The (11-20) face of Cd2HgS2Te [P3m1] (4.3 Å film) was studied in r2SCAN meta-GGA, where its average nearest-neighbour interatomic distance equals 2.524 angstrom, its slab thickness between the outermost nuclei equals 3.159 angstrom and its closest atom–atom distance equals 2.465 angstrom.
InSc2GaO6 [R3] was studied in MACE-MPA-0 (machine-learned potential), where its formation enthalpy equals -2.73 eV atom⁻¹.
The (10-10) surface of Sc2InN3 [P-3m1] (5.6 Å film) was studied in DFT (PBEsol), where its work function φ equals 2.90 eV.
Within BLYP+U, the (101) surface of CuO [P42/mmc] (5.0 Å film) is found to have a DOS within ~0.2 eV of EF of 0.450 states/eV per atom.
Within r2SCAN meta-GGA, ZnGeN2 [R-3m] is found to have a lattice parameter along the a axis of 2.957 angstrom and a unit-cell parameter c of 15.10 angstrom.
Within GLLB-SC, Mg6P3BrCl2 [R32] is found to have a calculated band gap of 3.24 eV.
Within PBE+D3, In2SeS [Pm] is found to have a calculated band gap of 0.59 eV.
Within DFT (PBEsol), the (10-10) face of epsilon-TaN [P-62m] (12.0 Å film) is found to have a DOS within ~0.2 eV of EF of 0.343 states/eV per atom.
Within PBE+D3(BJ), a Sb dopant on a S site (SbS) in In3GaSe3S [P3m1] (under -3% of biaxial strain in the (0001) plane (on the ordered crystal's own axes), 1 in 4) is found to have a lattice parameter along the a axis of 3.811 angstrom, a unit-cell parameter c of 16.73 angstrom, an average distance from the dopant site to its 3 nearest neighbors of 2.789 angstrom and an atomic volume change ΔΩ/Ω0 of 0.294 %.
Within r2SCAN meta-GGA, a Ge dopant on a Si site (GeSi) (site 1 of 2) in ScSi2TaO8 [I-4m2] (1 in 6) is found to have an energy of substitution of 4.01 eV.
An As dopant on a S site (AsS) (next to 3 Cd and 1 Zn) in Cd2ZnS2Se [P3m1] (12.5% As) was studied in PBE0 (remark: doubtful), where its net magnetic moment of the simulation cell (spin only) equals 1 μ_B.
Within r2SCAN meta-GGA, the (11-20) face of BaCd2P2 [P-3m1] (6.7 Å film) is found to have an IP of 3.95 eV.
The (100) face of In3PAs2 [Imm2] (8.5 Å film) was studied in SCAN (remark: doubtful: it includes the strain energy of another functional's geometry), where its surface energy γ equals 0.60 J/m².
Cs3KTl4O4 [P1] was studied in r2SCAN meta-GGA, where its largest normal-mode wavenumber at the simulation cell's Brillouin-zone center equals 371.2 cm⁻¹ and its formation energy referenced to the C2/m phases of KTlO and CsTlO equals 9.257 meV/atom.
The (100) surface of HfO2 [P42/nmc] (5.3 Å film) was studied in vdW-DF-cx, where its IP equals 4.61 eV.
Within DFT (PBE), a Sb dopant on a Si site (SbSi) in MnP-type NiSi [Pnma] (1 in 16) (remark: doubtful: it includes the strain energy of another functional's geometry) is found to have an energy of substitution of 1.79 eV.
Within r2SCAN meta-GGA, a two-dimensional structure of Ni2SbPS6 [P31m] (2 layers) is found to have a net magnetization of 0.20 μB/atom.
Within DFT (PBEsol), PbF2 [P4_12_12] is found to have an average volume per atom of 17.8 Å^3/atom. As measured, PbF2 (Fm-3m) has a volume of 17.38 Å³/atom (diffraction).
A two-dimensional structure of rhombohedral Sb2Se3 (3 layers) was studied in PBE+D3(BJ), where its E_vac − E_CBM equals 4.93 eV. Measurements on Sb2Se3 (Pnma) find an electron affinity of 4.15 eV.
Within DFT (PBEsol), D03 TaW3 is found to have a lattice parameter along the a axis of 6.361 angstrom, a density ρ of 18.90 g/cc, an average nearest-neighbour interatomic distance of 2.755 angstrom and a closest atom–atom distance of 2.755 angstrom.
The (100) face of Mn2AlB2 MAB phase [Cmmm] (8.6 Å film) was studied in DFT (PBEsol), where its average nearest-neighbour interatomic distance equals 1.996 angstrom, its slab thickness between the outermost nuclei equals 7.295 angstrom and its closest atom–atom distance equals 1.741 angstrom.
The (11-20) face of ZnSnPAs [R3m] (6.2 Å film) was studied in DFT (PBE), where its average nearest-neighbour interatomic distance equals 2.465 angstrom, its slab thickness between the outermost nuclei equals 4.713 angstrom and its closest atom–atom distance equals 2.395 angstrom.
NiFe [P-6m2] was studied in r2SCAN+rVV10, where its net magnetization equals 1.70 μB/atom. When NiFe (alloy, Fm-3m) is measured, the saturation moment per atom is 1.64 μB (magnetic induction).
Within DFT (PBEsol), the (11-20) face of AuGaTe2 [P3m1] (4.4 Å film) is found to have an E_vac − E_CBM of 3.74 eV.